When Ga3PAs2 (space group Pmm2) ((100) plane strained biaxially by +3%) is calculated with HSE06@PBE, the calculated VBM–CBM gap is 1.1 eV.

We ran DFT-PBE on Sn4GeSi3 (space group Pm) and found that its average DOS within approximately ±0.2 eV of the Fermi level is 0.083 states/eV per atom.

We ran PBE+SOC on tetragonal BaTiO3 (space group P4mm) and found that its volume is 13 A^3/atom. When BaTiO3 (P4mm) is measured, the volume is 12.81 Å³/atom (298 K, diffraction).

We ran DFT-PBEsol on layered hexagonal AlN (P63/mmc before relaxation) and found that its volumetric mass density is 3.483 g cm⁻³, its average nearest-neighbor distance ⟨dNN⟩ is 1.906 Å, its lattice constant a is 3.302 Å, its c-axis lattice parameter is 4.140 Å and its d_min(Al–any atom) is 1.906 Å. As measured, AlN (2H, P63mc) has a density of 3.26 g/cm³.

We ran DFT (LDA) on PbSnSeTe (space group P4/mmm) (+2% uniaxial strain along [110]) and found that its volume is 30 A^3/atom.

We ran DFT-PBEsol on InYAl2N4 (space group P-42m) (under biaxial strain of +1.5% in the (110) plane, other dimensions fixed) and found that its harmonic mean of the directional hole effective masses is 1.437 m0.

We ran DFT-r2SCAN on CoNi3Ge2Si2 (space group Pmm2) (-2.4% [010] uniaxial strain) and found that its volume is 12 A^3/atom.

We ran BLYP on KLaCrO3 (space group C2) (+2.4% biaxial strain in the (001) plane) and found that its calculated VBM–CBM gap is 0.2 eV.

When Ti3Ta3Ru4Cu2 (space group P-3m1) ((0001) plane strained biaxially by -1.2%) is calculated with DFT-PBE (remark: doubtful: the average over energy may be far from the value at the Fermi level itself, and can even change the other way), the average DOS within approximately ±0.4 eV of the Fermi level is 0.606 states/eV per atom.

We ran DFT-PBEsol on ScAlN2 (space group P4/mmm) (remark: without LO-TO splitting) and found that its highest optical phonon frequency at Γ is 630 cm-1.

We ran DFT-r2SCAN on Hg2AuBi (space group F-43m) (at p = 1.5 GPa) and found that its volume is 24 A^3/atom.

We ran DFT-PBE on AgCu5Sb2 (space group Amm2) and found that its average DOS within approximately ±0.2 eV of the Fermi level is 0.252 states/eV per atom.

We ran DFT-PBE on In2Si2O7 (space group C2/m) (remark: doubtful: it includes the strain energy of another functional's geometry) and found that its enthalpy of formation is -2.2 eV/atom.

When Pt2Cu3Al3 (space group P-6m2) is calculated with SevenNet-l3i5 (machine-learned potential), the frequency of the lowest Γ-point optical mode (negative values denote imaginary frequencies) is -56.90 cm-1.

When Ni4GeSi3 (space group Pmc21) is calculated with SevenNet-0 (machine-learned potential), the volume is 13 A^3/atom.

We ran PET-OMat-S (machine-learned potential) on rock-salt CrN (space group Fm-3m) (remark: not the ground state) and found that its volume is 9 A^3/atom. In experiments on it, the volume is 8.92 Å³/atom (diffraction).

We ran DFT (LDA) on ScHf5 (space group P-62m) (at 4 GPa) and found that its average DOS within approximately ±0.2 eV of the Fermi level is 0.641 states/eV per atom.

We ran rev-vdW-DF2 on Ti (space group P6/mmm) (at p = 4 GPa) and found that its frequency of the lowest Γ-point optical mode (negative values denote imaginary frequencies) is 130.9 cm-1.

We ran MACE-MPA-0 (machine-learned potential) on Al2AsSb (space group P3m1) (on the lattice of Ga2AsSb) and found that its frequency of the lowest Γ-point optical mode (negative values denote imaginary frequencies) is 63.13 cm-1.

We ran DFT-PBEsol on Li3PS4 (space group I-42m) (-2% [110] uniaxial strain) and found that its frequency of the lowest Γ-point optical mode (negative values denote imaginary frequencies) is 89.04 cm-1.

We ran LDA (VWN) on TaHfSe4 (space group P-6m2) and found that its calculated VBM–CBM gap is 0.0 eV.

We ran PET-OMat-S (machine-learned potential) on Te (space group Pm-3m) (-3% [110] uniaxial strain) and found that its volume is 33 A^3/atom. As measured, unstrained Te (P3121) has a volume of 33.99 Å³/atom (diffraction).

When Ca2SnZrO6 (space group Fm-3m) is calculated with PET-MAD-S 1.6+D3(BJ) (machine-learned potential), the frequency of the lowest Γ-point optical mode (negative values denote imaginary frequencies) is -238.3 cm-1.

When GaTaO4 (space group Pmc21) is calculated with DFT-PBE, the calculated direct band gap is 2.935 eV.